SevenNet-l3i5 (machine-learned potential) predicts that Ga2Al3As3Sb2 (R3m) has a volume of 26.3 A^3/atom. LDA gives manganese disilicide (I4/mmm) a volume of 11.3 A^3/atom. PET-OMat-S (machine-learned potential) predicts that CrW2CN2 (Amm2) (-0.5% uniaxial strain along [100]) has a volume of 9.8 A^3/atom. SevenNet-0 (machine-learned potential) gives GaInSc2O6 (P-3m1) ((0001)-plane biaxial strain: +1%) a volume of 12.8 A^3/atom. PBE+U predicts that Co7Mn4Gd3B4 (Cmmm) has a volume of 12.5 A^3/atom. non-SCC DFTB (tight binding) predicts that 24R-SiC (R3m) (at 1.5 GPa) has a volume of 10.5 A^3/atom. Measurements on SiC (24-layer polytype, R3m) at ambient pressure find a volume of 10.37 Å³/atom (diffraction). revPBE+D3 predicts that Zn4S3Se (P3m1) has a volume of 20.0 A^3/atom. AM05 gives BiLiCl6 (R-3) a volume of 24.5 A^3/atom. PBEsol predicts that Sn4Au2HfCa (P4/mmm) has a volume of 21.8 A^3/atom. SevenNet-l3i5 (machine-learned potential) gives PdHf2H2 (I4/mmm) ((001)-plane biaxial strain: +3%) a volume of 12.8 A^3/atom. PBEsol gives wurtzite InP (P63mc) a volume of 25.4 A^3/atom. As measured, InP (F-43m) has a volume of 25.27 Å³/atom (diffraction). PBE predicts that NbV2TiSi8 (Pmm2) ((001)-plane biaxial strain: +2%) has a volume of 14.2 A^3/atom. PBE predicts that Zr3CN (R3c) ((10-10)-plane biaxial strain: +2%) has a volume of 15.3 A^3/atom. PBEsol gives Sc3Y2N5 (R-3m) a volume of 12.4 A^3/atom. PET-OMat-S (machine-learned potential) gives Sn4Fe3Ru (R3) a volume of 17.2 A^3/atom. PBE predicts that GaInP2 (Pmn2_1) ((001)-plane biaxial strain: -2.25%) has a volume of 22.9 A^3/atom.